Y2MgGeO6 [P2_1/c]
functional: HSE
calculated Eg^dir: 6.72 eV

K6LaSb3 [Cmc2_1]
functional: r²SCAN+rVV10
ΔEf: -0.65 eV per atom

MnVO3 [Cc]
functional: r²SCAN+U
volumetric mass density: 4.93 g/cm3

Fe6Zn2C [Fm-3m]
functional: r²SCAN
K0: 164 GPa

Li3Mn2Sn2 [Cmmm]
functional: r²SCAN
magnetic moment per atom: 0.00 μ_B/atom

SrNi5GeSi2 [Cmcm]
functional: r²SCAN
V/N: 14.3 Å3/atom

Na3TlCeO5 [C2/m]
functional: r²SCAN
magnetic moment per atom: 0.00 μ_B/atom

K2ZnPb [Cmcm]
functional: HSE
calculated Eg^dir: 0.80 eV

LiPbInO4 [Imma]
functional: r²SCAN
ΔEf: -1.53 eV per atom

LiBO2 [Cc]
functional: r²SCAN
V/N: 7.2 Å3/atom
experiment: LiBO2 (P21/c): volume 9.26 Å³/atom (diffraction)

Zn2SiS4 [I-42m]
functional: r²SCAN
ΔEf: -0.89 eV per atom

cubic perovskite lithium barium fluoride, compare: mixture
functional: GGA-PBEsol
V_PBEsol: 12.40 Å3/atom
E_f (PBEsol): -3.524 eV per atom

Sc3Bi [Pm-3m]
functional: GGA-PBE
largest site-resolved magnetic moment: 0.52 μ_B
Js: 0.26 T
abs(P(EF)): 3 %
energy advantage of parallel spin alignment over the best alternative arrangement: 18 meV per magnetic atom

Li3Mn2SnAs [Imma]
functional: r²SCAN
V/N: 17.9 Å3/atom

Ba4Fe3O8 [I4/mmm]
functional: r²SCAN+U
magnetic moment per atom: 0.00 μ_B/atom

Pd2Pt4Si3 [I-4m2]
functional: GGA-PBE
G: 57.7 GPa
Young's modulus: 157 GPa

half-Heusler ZrPtSn
functional: r²SCAN
V/N: 21.6 Å3/atom

NaCuMnSe2 [P4/nmm]
functional: r²SCAN
V/N: 22.7 Å3/atom

Ba2ZnP2 [Ibam]
functional: rev-vdW-DF2
magnetic moment per atom: 0.00 μ_B/atom

PbEu3Se4 [Pmmm]
functional: r²SCAN+U, with Eu²⁺ and U = 5 eV
position of the lowest unoccupied 4f level (r2SCAN+U): 10.1 eV
highest filled 4f level in r2SCAN+U: -0.2 eV

MgNiRuB2 [F222]
functional: GGA-PBE
ΔEf: -0.17 eV per atom

Y5Pd2Sb [I4/mcm]
functional: r²SCAN
ΔEf: -0.83 eV per atom

Hf2Ni3Be [P6_3/mmc]
functional: r²SCAN
magnetic moment per atom: 0.00 μ_B/atom

C3N3Cl3 [C2/c]
functional: r²SCAN+D4
volumetric mass density: 1.99 g/cm3
energy above the convex hull of competing phases: 102 meV/atom